DFT results

orthorhombic CaSc₂O₄ (Pnma, No. 62), +3.6% shear, axes [100] and [010]
functional: r2SCAN meta-GGA
average nearest-neighbor distance: 2.137 Å
minimum first-shell distance around Sc: 2.060 Å
d_max from Sc to its first coordination shell: 2.186 Å

CaSnCl4 (C2/m), +2.4% biaxial strain in the (100) plane
functional: r²SCAN+rVV10
average volume per atom: 28.9 Å³/atom

C4Cl3CoO4Pb (R3)
functional: DD-r²SCANH
theoretical energy gap: 4.87 eV

triclinic InAlBSb₃ (P1, No. 1), ordered, space group Cm, 71% unlike pairs
functional: r2SCAN meta-GGA
electronic density of states near the Fermi level (within about 0.4 eV): 0.043 states/eV per atom

trigonal HgPbF₆ (P-3, No. 147)
functional: WC
remark: doubtful: it includes the strain energy of another functional's geometry
E_f: -1.64 eV atom⁻¹

trigonal KNaMnCl₆ (P312, No. 149)
functional: r2SCAN meta-GGA
remark: doubtful
c lattice constant: 6.512 Å

PdPtB (P2/m)
functional: r²SCAN+rVV10
electronic density of states near the Fermi level (within about 0.4 eV): 0.253 states/eV per atom

orthorhombic SrNi₂Ga₅ (Immm, No. 71)
functional: r2SCAN meta-GGA
E_f: -0.46 eV atom⁻¹

hexagonal NaCaLuH₆ (P-6, No. 174)
functional: PET-OMat-S+D3(BJ) (machine-learned potential)
shear modulus (VRH average): 40.58 GPa
Hill-averaged Young's modulus: 95.61 GPa
elastic constant C11: 91.12 GPa
elastic constant C12: 21.65 GPa
elastic constant C13: 23.34 GPa
elastic constant C33: 133.1 GPa

Co8Pt (I4/mmm), +1% uniaxial strain along [110]
functional: MACE-MPA-0 (machine-learned potential)
strain energy per atom: 0.733 meV per atom
uniaxial stress (+ tensile, − compressive): 2.054 GPa

monoclinic Al₂Ga₃N₃As₂ (C2, No. 5), (001)-plane biaxial strain: -3%
functional: r2SCAN meta-GGA
electron effective mass: 0.34 m0

tetragonal Co₂Ag₂Cu (I4mm, No. 107)
functional: EAM (force field)
K0: 127 GPa

monoclinic ordered Al₀.₆In₀.₄P₀.₄Sb₀.₆ (Cm, No. 8)
functional: optB88-vdW
electron effective mass: 0.08 m0

rhombohedral ordered Ba₂NBr₀.₅I₀.₅ (R-3m, No. 166), constrained to the Sr₄N₂BrI lattice
functional: r2SCAN meta-GGA
average nearest-neighbor distance: 2.841 Å
average distance from the Ba site to its 3 nearest neighbors: 2.685 Å

Sn2Pb2SeTe3 (C2/m)
functional: WC
remark: doubtful: it includes the strain energy of another functional's geometry
E_f: -0.36 eV atom⁻¹

orthorhombic ordered Hf₀.₅Ti₀.₅TaSi₂ (Pmmm, No. 47)
functional: DFT (PBEsol)
average volume per atom: 15.5 Å³/atom

SnSi6CGe6 (Cm)
functional: DFT (PBEsol)
electronic density of states near the Fermi level (within about 0.4 eV): 0.088 states/eV per atom

trigonal NbWSe₂Te₂ (P3m1, No. 156), (0001)-plane biaxial strain: +1%
functional: vdW-DF-cx
remark: doubtful: the average over energy may be far from the value at the Fermi level itself, and can even change the other way
electronic density of states near the Fermi level (within about 0.4 eV): 0.457 states/eV per atom

tetragonal Y₂Co₅P₂ (P4/mmm, No. 123)
functional: MS-PBEl
net spin moment: 0.12 μB/atom

trigonal Ba₂Cu₆In (P-3m1, No. 164), constrained to the Ba₂Ag₆In lattice
functional: DFT (PBEsol)
electronic density of states near the Fermi level (within about 0.2 eV): 0.557 states/eV per atom

rhombohedral NiTiO₃ (R32, No. 155), ordered, space group R32, 12% unlike pairs
functional: rigid-ion Morse (force field)
relative energy taking the R32 atomic ordering with 88% unlike-species pairs as zero: 174.7 meV per atom

cubic WGaF₆ (F-43m, No. 216)
functional: PET-MAD-S 1.6 (machine-learned potential)
E_f: -2.40 eV atom⁻¹

Mg2SnSiN4 (Ama2)
functional: AK13
theoretical energy gap: 1.55 eV

tetragonal RuNi₃Cu₃ (I4mm, No. 107)
functional: r2SCAN meta-GGA
electronic density of states near the Fermi level (within about 0.2 eV): 0.843 states/eV per atom
spin polarisation of the electronic states near the Fermi level: -37.57 %
maximum site-projected spin moment: 0.760 μ_B

orthorhombic Tl₃AlSn₄ (Cmmm, No. 65)
functional: DFT (PBEsol)
E_f: 0.03 eV atom⁻¹

orthorhombic ZnGeO₃ (Amm2, No. 38)
functional: DFT (PBEsol)
E_f: -1.60 eV atom⁻¹

rhombohedral MoVS₄ (R3m, No. 160)
functional: r²SCAN+D3(BJ)
net spin moment: 0.16 μB/atom

orthorhombic ordered Mg₀.₅Zn₀.₅GaAlO₄ (Imm2, No. 44), (001)-plane biaxial strain: -1.5%
functional: PBE0
strong-absorption edge at α = 10 × 10⁴ cm⁻¹: 6.996 eV
optical reflectance for 589 nm light: 6.936 %
refractive index at 589 nm: 1.715
extinction coefficient k at 589 nm: 0.000
refractive index at 193 nm: 1.989
extinction coefficient k at 193 nm: 0.063

cubic TiAl₇ (Fm-3m, No. 225)
functional: HSEsol
theoretical energy gap: 0.00 eV

L10 CoPt (P4/mmm)
functional: DFT (PBEsol)
average volume per atom: 12.9 Å³/atom
measured: volume = 13.34 Å³/atom (diffraction)

rhombohedral Cd₆HgSe₇ (R3m, No. 160)
functional: HSE06 hybrid DFT
remark: doubtful: it includes the strain energy of another functional's geometry
E_f: -0.69 eV atom⁻¹

triclinic C₁₀H₃Br₂Cl₂IN₂ (P1, No. 1), at 1 GPa
functional: r²SCAN+rVV10
hole eff. mass (directional harmonic avg.): 5.753 m0